Simulation summary

PET-OMat-S (machine-learned potential) run on ZnO [F-43m], +3% biaxial strain in the (111) plane finished: V/N = 13 Å³ per atom [expt.: unstrained ZnO (P63mc): volume 11.90 Å³/atom (298 K, diffraction)]
DFT (PBE) run on zincblende cadmium(II) sulfide finished: V/N = 27 Å³ per atom [expt.: volume 24.81 Å³/atom (diffraction)]
CHGNet 0.3.0 (machine-learned potential) run on alpha-Zr2N2S, (0001) plane strained biaxially by +3% finished: V/N = 15 Å³ per atom [expt.: unstrained Zr2N2S (P-3m1): volume 14.43 Å³/atom (diffraction)]
RPBE run on gallium(III) phosphide, under 1.5 GPa finished: V/N = 21 Å³ per atom [expt.: GaP (F-43m) at ambient pressure: volume 20.24 Å³/atom (diffraction)]
r2SCAN meta-GGA run on antifluorite Li2Se [Fm-3m], +0.8% uniaxial strain along [001] finished: V/N = 18 Å³ per atom [expt.: unstrained Li2Se (Fm-3m): volume 18.05 Å³/atom (diffraction)]
optB88-vdW run on L12 ZrIr3 [Pm-3m] finished: V/N = 16 Å³ per atom [expt.: volume 15.29 Å³/atom (diffraction)]
DFT-LDA run on rocksalt yttrium monosulphide finished: V/N = 20 Å³ per atom [expt.: volume 20.65 Å³/atom (diffraction)]
PET-OMat-S (machine-learned potential) run on CdIn [No. 227] finished: V/N = 26 Å³ per atom
DFT (PBE) run on Ga2AlN3 [No. 164] finished: V/N = 9 Å³ per atom
DFT (PBE) run on AlNi [No. 166] finished: V/N = 13 Å³ per atom [expt.: AlNi (Pm-3m): volume 11.96 Å³/atom (diffraction)]
DFT-LDA run on LiHgN [F-43m] finished: V/N = 13 Å³ per atom
optB88-vdW run on Cs2NaSbCl6 double perovskite [No. 225] finished: V/N = 32 Å³ per atom